We ran r2SCAN+rVV10 on Co3Hf3SbTe3 (R3m) and found that its volume is 21.1 Å³ per atom.
When BaCuF4 (R-3) is calculated with GGA-PBE, the volume is 17.7 Å³ per atom. As measured, BaCuF4 (Cmc21) has a volume of 14.46 Å³/atom (diffraction).
When Ta3Ni3BP2 (#189) is calculated with r²SCAN, the volume is 12.2 Å³ per atom.
When Cu3MnO4 (#131) is calculated with r2SCAN+U, the largest atomic moment is 3.88 μB, the magnetisation is 0.00 T and the lead of parallel spins over the best other order is -1 meV per magnetic atom.
When V2RuN (#194) is calculated with r²SCAN, the density is 8.10 g/cm³, the cohesive energy is 5.91 eV/atom and the states at Fermi level is 0.57 per eV per atom.
We ran HSE on K3FeTe2O9 (#194) and found that its volume is 13.2 Å³ per atom.
When GeCH6 (#36) is calculated with r2SCAN+D4, the lattice energy is 24.9 kJ/mol.
We ran r2SCAN+rVV10 on Ca3MnO4 (#36) and found that its density is 3.71 g/cm³ and its cohesive energy is 5.60 eV/atom.
We ran r2SCAN+rVV10 on TlI (thallium(I) iodide) (#160) and found that its net magnetic moment is 0.00 μB per atom.
We ran r2SCAN+rVV10 on ordered CsIn0.5Ga0.5F3 (#225) and found that its volume is 18.5 Å³ per atom.
When Cs2FeAuCl6 (#139) is calculated with r2SCAN+U+rVV10, the largest atomic moment is 3.91 μB, the magnetisation is 0.00 T and the lead of parallel spins over the best other order is -115 meV per magnetic atom.
When LiCuSi (#63) is calculated with r²SCAN, the formation energy is -0.20 eV per atom.